Computed values

With PBE, we obtain for In$_4$NPAs$_2$ (space group #160) a volume per atom of 25.2 A^3/atom.
Calculations on NiWSi (space group #38) (at 6 GPa) with PBE yield an average DOS within approximately ±0.4 eV of the Fermi level of 0.580 states/eV per atom.
Calculations on LiLaV2O7 (space group I-4m2) (+1% uniaxial strain along [110]) with PET-OMat-S (machine-learned potential) yield a volume per atom of 12.3 A^3/atom.
Calculations on ScLa$_3$O$_6$ (space group #156) with PBEsol yield a volume per atom of 14.7 A^3/atom.
With PBE, we obtain for 211 MAX phase AlNb$_2$C (-3% biaxial strain in the (11-20) plane) a volume per atom of 14.1 A^3/atom.
Experimentally, Sn (alpha (diamond cubic), Fd-3m) has a highest zone-centre phonon of 196.7 cm⁻¹ (film, 300 K, Raman mapping). With PET-OMAD-S (machine-learned potential), we obtain for α-Sn (space group Fd-3m) (remark: without LO-TO splitting) a highest Γ-point phonon frequency of 183 1/cm.
Calculations on a two-dimensional crystal of Sn$_2$ZrHfS$_8$ with r²SCAN yield an E$_{vac}$ − E$_{VBM}$ of 6.85 eV.
Measurements on Se (P3121) find a smallest direct gap of 1.95 eV (at an unstated temperature). Calculations on selenium (space group #152) with r2SCAN+rVV10 (remark: doubtful: it relaxed to a cell whose proportions differ from the given one's by over 8%) yield a computed minimum direct energy gap of 1.221 eV.